Computed values

ordered Mg0.25Zn1.75GeO4 (space group No. 10) | DFT-r2SCAN | V/N 10.3 Å³/atom
O4TaV (space group No. 109) | DFT-r2SCAN | V/N 11.0 Å³/atom
cupric perrhenate (CuRe2O8) (space group No. 2) | r²SCAN+U+rVV10 | V/N 14.5 Å³/atom
BiMgO6Sb (space group No. 113) | r²SCAN+rVV10 | V/N 11.8 Å³/atom
Y2AlC (space group P63/mmc) | DFT-r2SCAN | V/N 22.1 Å³/atom
ordered SiSe0.5S1.5 (space group No. 15) | DFT-r2SCAN | V/N 25.1 Å³/atom
Hg3S8W4 (space group No. 160) | DFT-r2SCAN | V/N 22.9 Å³/atom
GaSbSeY2 (space group No. 166) | DFT-r2SCAN | V/N 28.1 Å³/atom
SiC (space group Pnnm) | HSEsol | V/N 10.3 Å³/atom; vs experiment: SiC (R3m): volume = 10.33 Å³/atom (diffraction)
Ag3As6Ge5 (space group No. 217) | DFT-r2SCAN | V/N 22.0 Å³/atom
BaCuO2 (space group P4/mmm) | r²SCAN+U | V/N 15.1 Å³/atom
monticellite (CaMgSiO4) (space group Pnma) | PBE0 | V/N 12.2 Å³/atom; vs experiment: volume = 12.24 Å³/atom (diffraction)
Pd8TiZn7 (space group No. 123) | DFT-r2SCAN | V/N 14.1 Å³/atom
Sc11Hg4B20 (space group P-6m2) | DFT-r2SCAN | V/N 12.0 Å³/atom
CaPt12Zn3 (space group No. 229) | DFT-r2SCAN | V/N 15.3 Å³/atom
pyrite-type RhSe2 (space group Pa-3) | r²SCAN+rVV10 | V/N 18.2 Å³/atom; vs experiment: volume = 17.84 Å³/atom (diffraction)
La4O3Sr3 (space group No. 139) | r²SCAN+rVV10 | V/N 24.7 Å³/atom
IrO6Sn2 (space group No. 51) | DFT-r2SCAN | V/N 11.6 Å³/atom
Ca3Cl2Cu3O6Y (space group No. 107) | r²SCAN+rVV10 | V/N 13.5 Å³/atom
CsHf2Te4 (space group No. 10) | r²SCAN+rVV10 | V/N 37.6 Å³/atom
In9Sn7OTe15 (space group R3m) | r²SCAN+rVV10 | V/N 30.1 Å³/atom
AsHf2Se2Tl (space group No. 164) | r²SCAN+rVV10 | V/N 23.9 Å³/atom
Cu5ZnSe4 (space group P-4) | DFT-r2SCAN | V/N 17.7 Å³/atom
CuSiO3 (space group P4/m) | r²SCAN+U+rVV10 | V/N 14.1 Å³/atom; vs experiment: CuSiO3 (R-3): volume = 15.50 Å³/atom (diffraction)